Calculated properties

Formula, Symmetry, System, Theory, Remark, Result, expt.
Sc₅RhPt₄, "P4/mmm, tetragonal", -, PET-OMAD-S (machine-learned potential), -, second-order elastic constant C44 58.98 GPa; polycrystalline Poisson's ratio ν (Hill average) 0.367; aggregate compressional wave velocity V_P 4.214 km s⁻¹; polycrystalline transverse sound velocity 1.931 km s⁻¹; Debye temperature Θ_D from the average sound velocity 251.6 K, -
Mn₅Au, "Cmmm, orthorhombic", -, r2SCAN meta-GGA, -, electronic density of states near the Fermi level (within about 0.4 eV) 0.648 states/eV per atom; arithmetic mean of the Voigt and Reuss shear moduli 47.53 GPa; Young's modulus E in the Hill approximation 120.9 GPa; maximum spin magnetic moment on a single atom 4.255 μB; polycrystalline Poisson's ratio ν (Hill average) 0.272; aggregate compressional wave velocity V_P 4.217 km s⁻¹, -
ordered Hg₀.₄Zn₀.₆S, "R3m, rhombohedral", -, PET-OMAD-S (machine-learned potential), -, lowest zone-center optical phonon frequency (negative if imaginary) 23.98 1/cm, -
W₃Ru₄Ti, "I4/mmm, tetragonal", -, AM05, -, electronic density of states near the Fermi level (within about 0.2 eV) 0.841 states/eV per atom, -
Ag₄SeF₂, "I4/mmm, tetragonal", cell parameters taken from Ag₄SF₂, DFT-LDA, -, computed min. direct gap 1.716 eV, -
CoVO₄, "Cmmm, orthorhombic", biaxially strained by -2% in the (100) plane, r2SCAN meta-GGA, -, V/N 8.8 A^3/atom, -
MgZnGeO₄, "Cm, monoclinic", cell parameters taken from MgZnHfO₄, DFT (PBEsol), "doubtful: a control may not isolate what it is meant to, or may not be quite as described", median photon energy hν for optical transitions 7.479 eV, -
SnPbSeTe, I-4m2, -, DFT (PBEsol), -, formation energy -0.38 eV per atom, -
Y₄Pt₄GaSn, "P4/mnc, tetragonal", -, PET-OMAD-S (machine-learned potential), -, V/N 20.9 A^3/atom, -
10H-ZnS, -, applied [112̄0]–[11̄00] shear of +2.25%, r2SCAN meta-GGA, -, E(ε) − E(0) 1.042 meV/atom; τ_shear 0.773 GPa, -
TaNbO₅, "Pmc2₁, orthorhombic", -, HSE06 hybrid DFT, -, computed min. direct gap 3.988 eV, -
Rb2LiAsF6, Fm-3m, -, HSE06 hybrid DFT, doubtful, hole effective mass m_h* harmonically averaged over directions 2.566 m0, -
C8H8Br4, P21/c, +1.5% biaxial strain in the (001) plane, r2SCAN+D3(BJ), doubtful, electron effective mass 2.51 m0, -
LiH₃NBr, "P2₁, monoclinic", -, MACE-MPA-0+D3(BJ) (machine-learned potential), -, arithmetic mean of the Voigt and Reuss shear moduli 7.35 GPa; Young's modulus E in the Hill approximation 19.37 GPa; polycrystalline Poisson's ratio ν (Hill average) 0.317; aggregate compressional wave velocity V_P 3.530 km s⁻¹; polycrystalline transverse sound velocity 1.827 km s⁻¹; Debye temperature Θ_D from the average sound velocity 258.6 K, -
MgCe₂FeO₆, "C2/m, monoclinic", pressurized to 6 GPa, DFT (PBEsol), -, unit-cell parameter b 5.374 Å; cell length c 5.431 Å; theoretical density 6.774 g/cm3; nearest-neighbor distance averaged over all atoms 2.019 Å; average nearest-neighbor distance at the 5-coordinate Ce site 2.284 Å, -
Ti₃NbAl₈, "Cm, monoclinic", -, BEEF-vdW, -, electronic density of states near the Fermi level (within about 0.4 eV) 0.452 states/eV per atom, -
Co₆PtNi₅, "Immm, orthorhombic", -, r2SCAN meta-GGA, -, V/N 11.1 A^3/atom, -
B₃AlAs₄, "Amm2, orthorhombic", -, DFT (PBEsol), -, lowest zone-center optical phonon frequency (negative if imaginary) 69.49 1/cm, -
Pt₂Al, "Pmma, orthorhombic", biaxially strained by -2% in the (100) plane, MACE-MPA-0 (machine-learned potential), -, V/N 14.7 A^3/atom, -
Co3RuNi4Si4, P-1, -, DFT (PBEsol), -, V/N 10.8 A^3/atom, -
Sn2CrTe2F2, P-4m2, -, r2SCAN meta-GGA, not the ground state, computed bandgap energy 0.00 eV, -
InN, "P4₂/mnm, tetragonal", biaxially strained by -0.5% in the (001) plane, TM, -, V/N 16.3 A^3/atom, unstrained InN (P63mc): volume 15.39 Å³/atom (diffraction)
Ti₃Cr₂, "I4/mmm, tetragonal", -, SevenNet-l3i5 (machine-learned potential), -, V/N 14.5 A^3/atom, -
CuBGeS₄, "I4̄, tetragonal", -, HSE06 hybrid DFT, -, V/N 18.1 A^3/atom, -
2H-YCuO2, P63/mmc, -, HSE06 hybrid DFT, -, cell length a 3.522 Å; cell length c 11.41 Å; theoretical density 4.999 g/cm3; nearest-neighbor distance averaged over all atoms 1.938 Å, "a = 3.522, c = 11.42 Å (powder)"
Ti₂CoNi₂Si₄, "P3̄m1, trigonal", -, MACE-MPA-0 (machine-learned potential), -, V/N 14.2 A^3/atom, -
Sc₄Sb₂PSe, "P4/mmm, tetragonal", -, DFT (PBEsol), -, bulk modulus B 83 GPa, -
Al₂NP, "Pmn2₁, orthorhombic", -, SOGGA11, -, lowest zone-center optical phonon frequency (negative if imaginary) 80.32 1/cm, -
NbAs, "I4₁md, tetragonal", applied [001]–[110] shear of +2.25%, HSE06 hybrid DFT, -, E(ε) − E(0) 1.992 meV/atom; τ_shear 1.813 GPa, -
KAgC₂N₂, "R3̄m, rhombohedral", -, DFT (PBEsol), -, hole effective mass m_h* harmonically averaged over directions 2.713 m0, -
RbAlAsH, "P6₃mc, hexagonal", -, DFT (PBEsol), -, arithmetic mean of the Voigt and Reuss shear moduli 23.20 GPa; Young's modulus E in the Hill approximation 57.26 GPa; second-order elastic constant C11 78.21 GPa; second-order elastic constant C12 30.14 GPa; second-order elastic constant C13 16.74 GPa, -
Co₂In₂Cu, "R3m, rhombohedral", cell parameters taken from Co₂Ag₂Cu, r2SCAN meta-GGA, doubtful: the cell isn't fully relaxed, net magnetization 0.62 μB/atom, -